{"compound": "zircon-type LuVO4", "method": "WC", "atomic volume [A^3/atom]": 13, "experiment": "volume = 12.80 Å³/atom (298 K, diffraction)"}
{"compound": "Pt2SSe2Te", "space_group": "P21, monoclinic", "system": "2D slab, number of layers: 2", "method": "rVV10", "me* [m0]": 0.60}
{"compound": "SrCa2Zn2", "space_group": "Cmmm, orthorhombic", "method": "PET-OMAD-S (machine-learned potential)", "atomic volume [A^3/atom]": 31}
{"compound": "SrAu2AgGe", "space_group": "Imm2, orthorhombic", "system": "(100) slab, 8.8 Å thick layer", "method": "DFT-r2SCAN", "surface energy σ [J/m^2]": 0.8}
{"compound": "Cu2TlInS4", "space_group": "I-4, tetragonal", "system": "Ti atom occupying an In lattice site, site fraction 1/4", "method": "PET-MAD-S 1.6 (machine-learned potential)", "substitutional energy [eV]": -1.5}
{"compound": "VNiP", "space_group": "P-62m, hexagonal", "system": "neutral vacancy on the vanadium sublattice, periodic cell with 27 atoms", "method": "DFT (LDA)", "density of states within about 0.4 eV of the Fermi energy [states/eV per atom]": 0.863}
{"compound": "W4Mo", "space_group": "I4/m", "method": "DFT-r2SCAN", "a [Å]": 7.078, "unit-cell edge length c [Å]": 3.165}
{"compound": "beta′-Mg9Si5", "system": "Mo atom occupying a Mg lattice site (11-fold site), site fraction 1/18", "method": "PET-OMat-S (machine-learned potential)", "substitutional energy [eV]": 1.1}